First-principles data

Cu₂CoSiSe₄ (Fmm2, no. 42) by DFT (r2SCAN) (remark: doubtful: it includes the strain energy of another functional's geometry) → ΔHf -0.36 eV atom⁻¹
ordered CsSbS₀.₅Se₁.₅ (P1, no. 1) by DFT (PBEsol) → electron band mass 0.62 mₑ
PtNi (R-3m, no. 166), +0.5% biaxial strain in the (11-20) plane by optB86b-vdW → net magnetic moment μ 0.48 μB per atom [experiment: unstrained Ni0.5Pt0.5 (alloy, Fm-3m): saturation moment per atom = 0.22 μB (average moment per atom)]
GaAs, +0.75% shear strain between [110] and [001] by DFT (r2SCAN) → theoretical smallest valence-to-conduction band gap at the same k-point 0.908 eV [experiment: unstrained GaAs (zincblende, F-43m): band gap = 1.4 eV]